DFT results

PBE+D3(BJ) predicts that brucite-type CdH₂O₂ (-2.4% biaxial strain in the (0001) plane, other dimensions held) (remark: without LO-TO splitting) has an ω_max(Γ) of 3684 cm⁻¹. Experimentally, unstrained CdH2O2 (P-3m1) has a highest zone-centre phonon of 3607 cm⁻¹ (powder, infrared absorption). PET-OMat-S+D3(BJ) (machine-learned potential) predicts that a sheet of ordered W₀.₅Mo₀.₅S₂ (+3.2% uniaxial strain along a shortest lattice vector) (remark: without LO-TO splitting) has an ω_max(Γ) of 449 cm⁻¹.